Computed values

ZnAuPt2 (P4/mmm) / PBEsol / θD from elastic constants: 249.9 K
ordered Zr0.5Ti0.5Se2 (P2/m) / r2SCAN+D3(BJ) / cell parameter a: 6.082 Å / b: 3.671 Å / lattice constant c: 6.360 Å / crystallographic density Dx: 5.320 g/cc / average nearest-neighbor distance ⟨dNN⟩: 2.590 Å / β angle of the conventional unit cell: 90.05 deg
chalcopyrite zinc germanium arsenide / r2SCAN / volume per atom: 22.5 A^3/atom [measured: volume 22.40 Å³/atom (diffraction)]
Rh2VMn (P4/mmm), 3:3 superlattice / PBEsol+DMFT (remark: not the ground state) / largest paramagnetic-state d-shell local moment at long times: 3.417 μ_B / max. d-shell μ_inst: 3.619 μ_B